Zn2Ag4Si2Se3S5 (P1, No. 1) by PBEsol => V/N 21 Å^3/atom
OsTa2 (P-3m1, No. 164) by LDA => V/N 16 Å^3/atom
AlCd2AuS4 (I-42m, No. 121) by PBEsol => V/N 22 Å^3/atom
L12 Ir3Hf by MACE-MPA-0 (machine-learned potential) => V/N 16 Å^3/atom; vs expt.: volume 15.23 Å³/atom (diffraction)
AuPdZr2 (Fm-3m, No. 225) by HSE12s => V/N 19 Å^3/atom
Al2GaZr (I4/mmm, No. 139), external pressure of 5 GPa by HSE06 => V/N 17 Å^3/atom
MgCaRb2As2 (P-4m2, No. 115) by PET-OMat-S (machine-learned potential) => V/N 32 Å^3/atom
AlAu2 (P-62m, No. 189) by rev-vdW-DF2 => V/N 17 Å^3/atom
H3F2 (P1, No. 1), external pressure of 4.5 GPa by r²SCAN+D3(BJ) => V/N 8 Å^3/atom
Bi2InAu3 (I4/mmm, No. 139) by OFR2 => V/N 24 Å^3/atom
Al2PSb (R3m, No. 160), biaxial ε∥ = -1.5%, (10-10) plane by PBEsol => V/N 24 Å^3/atom
AlIn2Sb3 (P3m1, No. 156) by PBEsol+D3(BJ) => V/N 32 Å^3/atom
Ni6CuNb (Cmmm, No. 65) by MS0 => V/N 11 Å^3/atom
CuFeB2 (Imm2, No. 44) by HISS (remark: doubtful: a missing or small moment may come from starting with too little spin, or none) => V/N 9 Å^3/atom
AlGa3N3P (P3m1, No. 156) by LAK => V/N 14 Å^3/atom
Pd2Zr3Hf (P4mm, No. 99) by LDA => V/N 19 Å^3/atom
AuCo2Fe2Ti (Imm2, No. 44), biaxial ε∥ = +1%, (001) plane by CHGNet 0.3.0 (machine-learned potential) => V/N 13 Å^3/atom
Mg2Zn3S5 (R3m) by PBEsol => V/N 20 Å^3/atom
YFCl2 (C2/c) by rev-vdW-DF2 => V/N 20 Å^3/atom
NiV2 (Fmmm, No. 69) by r²SCAN => V/N 12 Å^3/atom
PbNiIrCd (F-43m, No. 216) by LAK => V/N 18 Å^3/atom
ZrSSe (P3m1, No. 156), biaxial ε∥ = +2%, (0001) plane by rev-vdW-DF2 => V/N 25 Å^3/atom
ZnNaCs2F6 (Fm-3m, No. 225), external pressure of 16 GPa by HSE06 => V/N 13 Å^3/atom
NaRbS (P4/nmm, No. 129), -1% [001] uniaxial strain by r²SCAN => V/N 28 Å^3/atom; vs expt.: unstrained NaRbS (P4/nmm): volume 27.78 Å³/atom (diffraction)